Calculated properties

Task: estimate the GGA-PBEsol result for wurtzite CdSe (under 2 GPa).
Answer: bulk modulus 61 GPa
Experimentally, CdSe (wurtzite, P63mc) at ambient pressure has a bulk modulus of 53 GPa.

Q: What does HSE give for hexagonal Sc2O (space group P6_3mc) (remark: without LO-TO splitting)?
A: The top optical phonon is 419 cm-1.

Q: What does GGA-PBEsol give for Na4Ni5Pd (space group Cm)?
A: The density of states within about 0.4 eV of the Fermi level is 1.105 states/eV per atom, the spin polarisation near the Fermi level is -42.89 %, the shear modulus (Hill average) is 25.45 GPa, the Young's modulus (Hill average) is 66.62 GPa, the highest zone-centre vibration of the computed cell is 317.1 cm⁻¹ and the largest spin moment on one atom is 0.496 μB.

Task: estimate the r2SCAN0 result for monoclinic V2HfSrO8 (space group C2/m) (-0.75% strain applied along the [001] axis).
Answer: theoretical band gap 5.6 eV

Task: estimate the MACE-MPA-0 (machine-learned potential) result for cubic CoFeTiSi (space group F-43m) ((001) biaxial strain, ε_∥ = +1.5%, ε_⊥ = 0).
Answer: lowest optical phonon at the zone centre (negative if imaginary) 217.2 cm⁻¹

Q: What does B3LYP give for Zr3S4Se2 (space group C2/m)?
A: The theoretical smallest direct gap is 1.704 eV.

Task: estimate the r2SCAN+rVV10 result for Ca2HfVN4 (space group P2/m) (on the lattice of Ca2HfTaN4).
Answer: net moment 0.1 μB/atom

Task: estimate the r²SCAN result for orthorhombic Zn3BeS2Se2 (space group Cmm2) ((001) biaxial strain, ε_∥ = +1%, ε_⊥ = 0).
Answer: lowest optical phonon at the zone centre (negative if imaginary) 84.29 cm⁻¹, mean electronic relative permittivity 5.740 and long-wavelength refractive index (mean over directions) 2.396

Q: What does DFT-LDA give for K2PbSnSb2 (space group P3m1) (on the lattice of K2PbSnAs2)?
A: The theoretical band gap is 0.3 eV.

Task: estimate the HSE result for hexagonal Ag2Li2SeTe (space group P-6m2).
Answer: theoretical smallest direct gap 0.482 eV and hole mass (harmonic mean over directions) 0.192 m_e

Task: estimate the HSE12 result for tetragonal Au2TiHf (space group P4mm) (under biaxial strain of -0.75% in the (001) plane).
Answer: density of states within about 0.2 eV of the Fermi level 0.354 states/eV per atom, mean Fermi velocity 6.200 10⁵ m/s, energy relative to the unstrained cell 1.378 meV/atom and mean in-plane stress, positive in tension -1.663 GPa

Task: estimate the GGA-PBEsol result for rhombohedral Cd7S2Se2Te3 (space group R3m).
Answer: volume 30 Å³/atom

Task: estimate the DFT-LDA result for tetragonal HgK2Te2 (space group I4/mmm).
Answer: onset of strong absorption (10 per μm) 2.774 eV, reflectance at 589 nm 19.45 %, refractive index at 589 nm 2.572, extinction coefficient at 589 nm 0.109, refractive index at 193 nm 1.165 and extinction coefficient at 193 nm 1.319

Q: What does EAM (force field) give for tetragonal CuAg3 (space group I4/mmm)?
A: The shear modulus (Hill average) is 35.79 GPa, the Young's modulus (Hill average) is 97.49 GPa, the elastic constant C11 is 142.0 GPa, the elastic constant C12 is 108.5 GPa, the elastic constant C13 is 103.6 GPa and the elastic constant C33 is 144.2 GPa.

Q: What does GGA-PBEsol give for tetragonal SnScAgO4 (space group I-4)?
A: The volume is 18 Å³/atom.

Task: estimate the WC result for Ni2Cu2Al (space group I4/mmm) (+2% biaxial strain in the (001) plane).
Answer: density of states within about 0.2 eV of the Fermi level 0.474 states/eV per atom

Q: What does HSE give for orthorhombic Ga2In2NP2As (space group Pmm2)?
A: The density of states within about 0.4 eV of the Fermi level is 0.017 states/eV per atom and the energy of mixing from In4NP2As and Ga4NP2As in the Pmm2 structure is 47.73 meV/atom.

Task: estimate the r²SCAN result for rhombohedral ZrLa2CaO6 (space group R-3).
Answer: bulk modulus 103 GPa

Task: estimate the r²SCAN result for trigonal Al2BAs3 (space group P3m1) ((0001) biaxial strain, ε_∥ = +3%, ε_⊥ = 0).
Answer: theoretical smallest direct gap 0.452 eV

Task: estimate the r2SCAN+rVV10 result for Ca4CoCuAg2N2 (space group I4/mmm).
Answer: density of states within about 0.2 eV of the Fermi level 0.399 states/eV per atom, spin polarisation near the Fermi level -21.72 % and largest spin moment on one atom 1.597 μB

Task: estimate the mBEEF result for orthorhombic AgPt (space group Pmmn).
Answer: volume 16 Å³/atom

Task: estimate the DFT-LDA result for Ag2SnGeBr6 (space group R3) (-3% uniaxial strain along [0001]).
Answer: theoretical smallest direct gap 2.405 eV

Task: estimate the r²SCAN result for monoclinic Zn2Be2Te3S (space group Pm).
Answer: hole mass (harmonic mean over directions) 0.412 m_e, highest zone-centre vibration of the computed cell 523.6 cm⁻¹ and energy of mixing from BeZnTe2 and BeZnS2 in the Pmn21 structure 60.46 meV/atom

Q: What does PET-MAD-S 1.6 (machine-learned potential) give for orthorhombic TiHf3CN3 (space group Immm)?
A: The volume is 11 Å³/atom.